DFT results

molybdenum oxide (MoO3) in P1, neutral V_O (site 3 of 12), 32-atom cell by DD-RSH-CAM => calculated widest gap in the density of states around EF 2.521 eV, calculated highest occupied to lowest unoccupied eigenvalue gap 1.160 eV; vs expt.: undoped MoO3 (Pnma): optical gap = 3.05 eV (approximate)
KYSiS4 in P21, Zr_Y, 1 in 4 by SOGGA11-X (remark: doubtful) => calculated widest gap in the density of states around EF 3.353 eV
magnesium cadmium zinc selenide (MgCd2Zn3Se6) in P3m1, neutral V_Se (site 5 of 6), 36-atom cell by DD-RSH-CAM => calculated widest gap in the density of states around EF 2.084 eV, calculated highest occupied to lowest unoccupied eigenvalue gap 2.084 eV
CuFeI4 in C2, Co substituting for Fe, 1 in 6 by HSE12 => calculated widest gap in the density of states around EF 1.333 eV, net μ_spin per cell 1 μ_B, largest on-site spin moment 3.890 μ_B
sodium tantalum nitride (NaTaN2) in I-42d, neutral Ta_i, 32-atom cell by HSE => calculated widest gap in the density of states around EF 1.426 eV, calculated highest occupied to lowest unoccupied eigenvalue gap 0.297 eV, net μ_spin per cell 1 μ_B, largest on-site spin moment 0.126 μ_B
chalcopyrite ZnSnP2 in I-42d, Ru substituting for Zn, 1 in 8 by HSE => calculated widest gap in the density of states around EF 0.633 eV, calculated highest occupied to lowest unoccupied eigenvalue gap 0.000 eV; vs expt.: undoped ZnSnP2 (chalcopyrite, I-42d): band gap = 1.45 eV
InGeTe3, P substituting for Te in a sheet, 4.17% P by HSE => calculated widest gap in the density of states around EF 1.508 eV, calculated highest occupied to lowest unoccupied eigenvalue gap 0.000 eV
Rb2PuO2Cl4 in C2/m, N_O, 25% N by r²SCAN0 (remark: doubtful) => calculated widest gap in the density of states around EF 3.075 eV
rubidium lithium oxide (RbLiO) in Pnma, S_O, 1 in 8 by r²SCAN => calculated widest gap in the density of states around EF 2.866 eV, calculated highest occupied to lowest unoccupied eigenvalue gap 2.866 eV
ilmenite-type CaSnO3, Cd_Sn, 1 in 6 by HSE => calculated widest gap in the density of states around EF 2.807 eV, calculated highest occupied to lowest unoccupied eigenvalue gap 1.198 eV, net μ_spin per cell 2 μ_B, largest on-site spin moment 0.292 μ_B; vs expt.: undoped CaSnO3 (R-3): band gap = 4.4 eV (powder, optical absorption)
strontium aluminum oxide (SrAl2O4) in Ama2, N_O (site 1 of 3), 3.12% N by HSE => calculated widest gap in the density of states around EF 2.591 eV, calculated highest occupied to lowest unoccupied eigenvalue gap 2.591 eV, net μ_spin per cell 1 μ_B, largest on-site spin moment 0.622 μ_B; vs expt.: undoped SrAl2O4 (P21): band gap = 6.5 eV
iron titanium silicide (Fe4TiSi3) in P4/mmm, Sn_Si (site 1 of 3), 1 in 12 by HSE => calculated widest gap in the density of states around EF 1.101 eV, calculated highest occupied to lowest unoccupied eigenvalue gap 1.101 eV
BaSe2S in P-421m, K substituting for Ba, 1 in 8 by SCAN+rVV10 => calculated widest gap in the density of states around EF 1.396 eV, calculated highest occupied to lowest unoccupied eigenvalue gap 0.000 eV
lithium tantalum niobium oxide (Li2TaNbO6) in Pmm2 by HSE => calculated widest gap in the density of states around EF 3.428 eV, calculated highest occupied to lowest unoccupied eigenvalue gap 3.428 eV
indium gallium nitride (InGa4N5) in Imm2, neutral V_N (next to 2 Ga and 2 In), 30-atom cell by HSE => calculated widest gap in the density of states around EF 2.231 eV, calculated highest occupied to lowest unoccupied eigenvalue gap 0.000 eV; vs expt.: InGa4N5 (alloy, P63mc): band gap = 2.58 eV (film, 51 nm, band-edge photoluminescence peak)
cesium cadmium thallium chloride (CsCdTlCl6) in P312 by r²SCAN+rVV10 => calculated widest gap in the density of states around EF 2.907 eV, calculated highest occupied to lowest unoccupied eigenvalue gap 2.907 eV
K2CuBr3 in Pnma, neutral K vacancy (7-fold site), 48-atom cell by r²SCANh => calculated widest gap in the density of states around EF 3.033 eV, net μ_spin per cell 1 μ_B, largest on-site spin moment 0.133 μ_B
Sc2In3Ga3N8 in P3m1, Cd substituting for Ga (site 1 of 3), 1 in 12 by HSE (remark: doubtful: the k-mesh, or the interpolation on it, may be too coarse) => calculated widest gap in the density of states around EF 1.372 eV
bismuth tantalum oxide (Bi3TaO7) in C2221, Mo_Ta, 1 in 4 by RS-DDH (remark: doubtful) => calculated widest gap in the density of states around EF 1.784 eV
magnesium cadmium zinc oxide (Mg2CdZn5O8) in P3m1, neutral V_Zn (site 2 of 5), 64-atom cell by DD-RSH-CAM (remark: doubtful) => calculated widest gap in the density of states around EF 1.554 eV
anti-bixbyite Mg3N2, Ru_Mg, 1 in 24 by DSH => calculated widest gap in the density of states around EF 1.769 eV, calculated highest occupied to lowest unoccupied eigenvalue gap 1.769 eV; vs expt.: undoped Mg3N2 (Ia-3): band gap = 2.8 eV
wurtzite MgSe in P63mc, S substituting for Se, 4.17% S by sX-LDA => calculated widest gap in the density of states around EF 3.139 eV, calculated highest occupied to lowest unoccupied eigenvalue gap 3.139 eV; vs expt.: undoped MgSe (zinc blende, F-43m): band gap = 4.05 eV (300 K)
Gd2Sn2O7 in Fd-3m, Cl substituting for O (next to 4 Gd), 1 in 28 by HSE (remark: doubtful: the k-mesh, or the interpolation on it, may be too coarse) => calculated widest gap in the density of states around EF 3.874 eV; vs expt.: undoped Gd2Sn2O7 (Fd-3m): band gap = 4.9 eV (experimental value quoted from Pei et al.)
Ge7Si in Pm, neutral Si_Ge (site 6 of 7), 32-atom cell by HSEsol => calculated widest gap in the density of states around EF 0.511 eV, calculated highest occupied to lowest unoccupied eigenvalue gap 0.511 eV